According to PET-OMat-S+D3(BJ) (machine-learned potential), Y2Hf2O5Se2 [I4/mmm] (at 4 GPa) has a cell volume per atom of 16.5 Å^3/atom.

As measured, KNO3 (R3m) has a volume of 15.53 Å³/atom (298 K, diffraction). At the LDA level, KNO3 [Pmmn] (started as P21/m) shows a cell volume per atom of 12.2 Å^3/atom.